DFT results

At the r2SCAN+rVV10 level, ErTl2Cl5 [Pnma, no. 62] shows an atomic volume of 26.7 Å³ per atom.

According to r2SCAN+U, columbite nickel niobate has an atomic volume of 11.2 Å³ per atom. When it is measured, the volume is 11.16 Å³/atom (diffraction).

At the r2SCAN+rVV10 level, CsMn(SCN)3 [P21/c] shows a net magnetization of 0.00 μB/atom.

According to r²SCAN, an AlFe8(11-20) slab [R-3, no. 148] has a specific surface energy of 2.56 J/m².

At the r²SCAN level, interstitial Cl in Fe2CoSn [F-43m] (remark: with the framework broken) shows a Cl–host binding energy for a single guest atom of -4.43 eV.

According to r²SCAN, CaSrO2 [P4/mmm, no. 123] has a formation enthalpy of -3.04 eV/atom.

At the the study of doping limits (r2SCAN, against HSE06's band edges) level, CdCu2SiTe2S2 [C2, no. 5] shows an n-type doping limit (E_CBM − EF) of 1.00 eV, a p-type Fermi-level pinning energy above the valence-band maximum of -0.12 eV and a lesser of the p-type doping limit above EV and the n-type doping limit below EC of -0.12 eV.

According to r²SCAN, GaFeMn [P63/mmc, no. 194] has a rigidity modulus of 80 GPa and a Young modulus of 203 GPa.

According to the study of adsorption in HSE06 (starting from r2SCAN's structures), a CuNiTi(103) slab [I4mm, no. 107] has an E_ads(N) from HSE06 of -2.55 eV.

According to r2SCAN+rVV10, Zn4CdTe5 [I-4, no. 82] has a calculated lowest direct bandgap of 1.67 eV.

According to r²SCAN, TiLu2O5 [Ama2, no. 40] has a D_calc of 7.13 g cm⁻³, an energy above the convex hull of competing phases of 63 meV/atom and an atomisation energy per atom of 7.08 eV/atom.

At the AFQMC on the volume (with the RPA's size correction) level, zinc-blende beryllium polonide shows an AFQMC equilibrium volume of 24.50 Å³ per atom, a relative AFQMC correction to the equilibrium volume of -3.1 % and an AFQMC bulk modulus of 60 GPa.

According to the study of doping limits (r2SCAN+rVV10, against HSE06's band edges), Ag2GeS3 [Cmc21] has an n-type doping limit (E_CBM − EF) of 0.33 eV and a p-type Fermi-level pinning energy above the valence-band maximum of -0.22 eV.

At the r²SCAN level, Nb3Sc2Si3 [Amm2, no. 38] shows an average vacancy-set energy of 2.64 eV.

At the r2SCAN+U level, Mn2Ni3Li5O10 [P-1, no. 2] shows a formation enthalpy of -1.85 eV/atom.

At the HSE level, Y2CaO4 [Fd-3m, no. 227] shows a calculated lowest direct bandgap of 5.97 eV.